Simulation summary

- InAlN2 in I-42d, neutral Cu interstitial, 32-atom cell, from the pure elements: PBE+D3(BJ) (remark: doubtful: it includes the strain energy of another functional's geometry) formation energy 4.32 eV
- LiNa2SbO4 in P-6m2, (11-20) surface, film thickness 9.0 Å: GGA-PBEsol work function 4.59 eV
- ordered In0.8Al0.2Sb in R3m: PET-OMat-S (machine-learned potential) lowest optical phonon at the zone centre (negative if imaginary) 22.73 cm⁻¹
- Ge3Si3N8 in P-6, neutral N vacancy (next to 2 Ge and 1 Si), 28-atom cell: GGA-PBEsol computed widest gap near the Fermi level 0.848 eV, computed gap between filled and empty levels 0.000 eV
- osmium diselenide in Pnnm, (0 1 0) surface, film thickness 14.9 Å: SevenNet-l3i5 (machine-learned potential) surface energy 0.81 J/m2
- PbTiBa2O6 in Fm-3m: GGA-PBEsol lattice constant a 8.241 Å
- PtCoFe2 in Immm, (0 1 0) surface, film thickness 4.3 Å: LDA net magnetic moment 2.00 μB/atom
- vacancy-ordered double perovskite cesium hexaiodostannate: GGA-PBE lattice constant a 12.05 Å, density 4.353 g/cm³, mean distance to the nearest neighbour 3.211 Å, mean distance from I to its nearest neighbour 2.911 Å; vs experiment: a = 11.628 Å (cubic vacancy-ordered perovskite, powder XRD)
- niobium mononitride, thin (10-10)-oriented layer, approximately 10 Å thick, with Zr on the outermost Nb sites: GGA-PBEsol density of states within about 0.2 eV of the Fermi level 0.358 states/eV per atom
- Ge2Si4C in Cm, Co_{Si} defect (site 1 of 8), 1 in every 16 substituted: PET-OMat-S (machine-learned potential) substitution energy 1.01 eV
- Hf3CN2 in I4/mmm: rev-vdW-DF2 density of states within about 0.2 eV of the Fermi level 0.240 states/eV per atom
- BiRbO2 in C2/c, (0 0 1) surface, film thickness 5.0 Å: GGA-PBEsol (remark: doubtful: it includes the strain energy of another functional's geometry) surface energy 0.34 J/m2